{"compound": "Na4Cd2Bi2O", "space_group": "I4/mmm", "system": "(0 0 1)-oriented surface", "method": "r²SCAN+rVV10", "specific surface energy [J/m2]": 0.50}
{"compound": "Cr23C6-type Co20Al3B6", "method": "r²SCAN+DMFT at 600 K with a fixed double counting, paramagnetic", "calculated paramagnetic-phase band gap from dynamical mean-field theory [eV]": 0.0, "largest unscreened (instantaneous) local moment along one axis within DMFT [Bohr magnetons]": 1.47, "largest screened local moment along one axis from paramagnetic DMFT [Bohr magnetons]": 0.46}
{"compound": "ordered Sc0.75Ga0.25N", "space_group": "Pmn21", "method": "r²SCAN", "enthalpy of formation [eV atom⁻¹]": -1.77}
{"compound": "Li2C2O4·8H2O", "space_group": "P-1", "method": "r²SCAN+rVV10", "enthalpy of formation [eV atom⁻¹]": -1.22}
{"compound": "CoTa2O6", "space_group": "P42/mnm", "method": "r²SCAN+U", "maximum local magnetic moment [Bohr magnetons]": 2.63, "magnetisation μ0M [T]": 0.00, "energy of the lowest non-ferromagnetic order relative to the ferromagnetic state [meV per magnetic atom]": -3}
{"compound": "AlTiS3", "space_group": "I41/amd", "method": "r²SCAN+rVV10", "calculated density [g/cc]": 3.00, "energy above the lowest-energy combination of other phases [meV/atom]": 63, "atomization energy per atom [eV atom⁻¹]": 4.98, "density of states at the Fermi energy [per eV per atom]": 0.26}
{"compound": "Cu2Sb-type MnAlGe", "experiment": "ordered moment = 1.4 μB (powder, for Mn, neutron diffraction), saturation magnetisation = 0.36 T", "method": "r²SCAN", "maximum local magnetic moment [Bohr magnetons]": 2.59, "magnetisation μ0M [T]": 0.62, "abs(P(EF)) [%]": 45, "energy of the lowest non-ferromagnetic order relative to the ferromagnetic state [meV per magnetic atom]": 18}
{"compound": "Ca2Ru3Ir2B4", "space_group": "Fmmm", "method": "r²SCAN", "shear modulus μ [GPa]": 84, "modulus of elasticity [GPa]": 217}
{"compound": "LaCCl", "space_group": "C2/m", "method": "r²SCAN+rVV10", "net magnetization [Bohr magnetons per atom]": 0.00}
{"compound": "Co2GeS4", "space_group": "I-4", "method": "r²SCAN", "enthalpy of formation [eV atom⁻¹]": -0.45}
{"compound": "CaBe3O4", "space_group": "P-62c", "method": "HSE", "calculated energy gap [eV]": 5.47}
{"compound": "NiCuCd2Zn2", "space_group": "P4mm", "method": "r²SCAN+rVV10", "shear modulus μ [GPa]": 30, "modulus of elasticity [GPa]": 82}
{"compound": "BaCaSi", "space_group": "Pnma", "method": "SCAN", "calculated density [g/cc]": 3.47}
{"compound": "FeIr", "space_group": "P63/mmc", "method": "r²SCAN", "maximum local magnetic moment [Bohr magnetons]": 3.05, "magnetisation μ0M [T]": 0.00, "abs(P(EF)) [%]": 0.00, "energy of the lowest non-ferromagnetic order relative to the ferromagnetic state [meV per magnetic atom]": -139}
{"compound": "Mg5Si", "space_group": "Cmcm", "method": "r²SCAN", "calculated density [g/cc]": 1.88, "energy above the lowest-energy combination of other phases [meV/atom]": 29, "atomization energy per atom [eV atom⁻¹]": 2.28, "density of states at the Fermi energy [per eV per atom]": 0.24}
{"compound": "Sc2MoO5", "space_group": "P-1", "method": "r²SCAN", "maximum local magnetic moment [Bohr magnetons]": 0.34, "magnetisation μ0M [T]": 0.00, "energy of the lowest non-ferromagnetic order relative to the ferromagnetic state [meV per magnetic atom]": -5}